Simulation summary

Q: What does r2SCAN meta-GGA give for the (11-1) facet of ZrInAgF8 in C2/c (remark: perhaps lowered by a distortion)?
A: The surface energy is 0.4 J/m².

Q: What does r2SCAN+U give for VAl3O6 in R32?
A: The formation energy is -3.1 eV per atom.

Task: estimate the r2SCAN meta-GGA result for CdP2H in P2_1/c.
Answer: volume 19 Å³ per atom

Task: estimate the r2SCAN meta-GGA result for the (010) facet of EuLaN3 in Cmcm.
Answer: work function 3.2 eV

Task: estimate the r2SCAN meta-GGA result for Sc3SrO5 in Cmcm.
Answer: volume 12 Å³ per atom

Q: What does r2SCAN+rVV10, with faces that a learned potential relaxed and DFT didn't give for TiY2NaO5Cl in P4/nmm?
A: The formation energy of a 5 nm particle, from slabs that a learned potential relaxed and DFT didn't is -3.279 eV per atom.

Task: estimate the r2SCAN meta-GGA result for the (121) facet of Ca2Sr2Ba2H7Cl4F in Pccm.
Answer: surface energy 0.4 J/m²

Q: What does r2SCAN+rVV10 give for AlNaSe2 in C2/c?
A: The volume is 24 Å³ per atom.
Measurements on it find a volume of 24.88 Å³/atom (diffraction).